1. Rb$_{2}$InBiBrCl$_{5}$ (P1, No. 1): DFT (r2SCAN) V/N 35.7 Å^3/atom
2. WPd$_{2}$Pt (Fmmm, No. 69): MACE-MPA-0 (machine-learned potential) V/N 15.3 Å^3/atom
3. MgCdHg$_{8}$S$_{8}$Se$_{2}$ (C2, No. 5): DFT (PBEsol) V/N 25.8 Å^3/atom
4. LaPtGa$_{2}$Al (Imm2, No. 44): DFT (PBEsol) V/N 19.6 Å^3/atom
5. TeO2 (Ima2): DFT (PBEsol) V/N 16.4 Å^3/atom; vs measured: TeO2 (P41212): volume = 14.70 Å³/atom (diffraction)
6. Pt2OCl2 (I41/amd): hybrid DFT (HSE06) V/N 20.9 Å^3/atom
7. Na$_{2}$ZnPH (P2$_{1}$/m, No. 11): DFT (PBEsol) V/N 16.8 Å^3/atom
8. NbMoTi$_{2}$O$_{8}$ (C222, No. 21): DFT (r2SCAN) V/N 12.3 Å^3/atom
9. Zr$_{5}$TaZn$_{4}$ (P4/mmm, No. 123): DFT (PBEsol) V/N 18.3 Å^3/atom
10. TaRh3 (P63/mmc): r²SCAN+D3(BJ) V/N 14.2 Å^3/atom; vs measured: TaRh3 (Pm-3m): volume = 14.38 Å³/atom (diffraction)
11. Al$_{2}$SbP (P$\bar{4}$m2, No. 115): PBEsol+D3(BJ) V/N 23.8 Å^3/atom
12. Hf$_{2}$SnS$_{4}$Se$_{2}$ (Cm, No. 8): rev-vdW-DF2 V/N 23.7 Å^3/atom
13. BaAuIn3 (I4mm): MACE-MPA-0 (machine-learned potential) V/N 28.8 Å^3/atom
14. Zr$_{8}$CuNiGa$_{2}$ (P422, No. 89): DFT (r2SCAN) V/N 19.6 Å^3/atom
15. Hf4TaNb2C7 (Cm): DFT (PBEsol) V/N 11.6 Å^3/atom
16. ZnTeMoO$_{6}$ (P2$_{1}$2$_{1}$2, No. 18): HSE06+D3 V/N 13.2 Å^3/atom; vs measured: volume = 13.16 Å³/atom (293 K, diffraction)
17. LaCu4Si2 (P2/m): PET-OMAD-S (machine-learned potential) V/N 15.1 Å^3/atom
18. Y$_{5}$Sc$_{3}$As$_{4}$P$_{4}$ (C2/m, No. 12): optPBE-vdW V/N 22.4 Å^3/atom
19. HgCd$_{3}$S$_{4}$ (Amm2, No. 38): PET-MAD-S 1.6+D3(BJ) (machine-learned potential) V/N 25.2 Å^3/atom
20. Cu$_{6}$AsPS$_{4}$Se$_{4}$ (Amm2, No. 38): DFT (r2SCAN) V/N 19.2 Å^3/atom
21. MgHg$_{4}$STe$_{4}$ (I$\bar{4}$m2, No. 119): hybrid DFT (HSE06) V/N 33.0 Å^3/atom
22. Ti$_{4}$W (P2$_{1}$/m, No. 11): EAM (force field) V/N 17.4 Å^3/atom
23. LaY$_{2}$Sc$_{2}$ (P4/mbm, No. 127): PET-OMat-S (machine-learned potential) V/N 30.8 Å^3/atom
24. BaSrCaLaTe$_{4}$ (P2/m, No. 10): hybrid DFT (HSE06) V/N 36.3 Å^3/atom
25. Al$_{8}$As$_{3}$PSb$_{4}$ (R$\bar{3}$m, No. 166): PET-MAD-S 1.6 (machine-learned potential) V/N 20.6 Å^3/atom
26. Lu$_{4}$Te$_{3}$SO$_{3}$ (C2, No. 5): MACE-MPA-0 (machine-learned potential) V/N 21.0 Å^3/atom
27. NbMoC2 (P-62m): WC V/N 10.8 Å^3/atom
28. Pt$_{2}$Te$_{2}$Se$_{5}$S$_{3}$ (P1, No. 1): r²SCAN+D3(BJ) V/N 23.7 Å^3/atom
29. Mg2ZnHgTe4 (Pm): hybrid DFT (HSE06) V/N 32.8 Å^3/atom
30. LaSc$_{2}$AlO$_{6}$ (R3, No. 146): DFT (PBEsol) V/N 11.4 Å^3/atom
31. SnTe$_{5}$ (P2/m, No. 10): DFT (PBEsol) V/N 31.2 Å^3/atom
32. Ca$_{2}$MnRe$_{3}$O$_{16}$ (Cm, No. 8): rVV10 V/N 15.7 Å^3/atom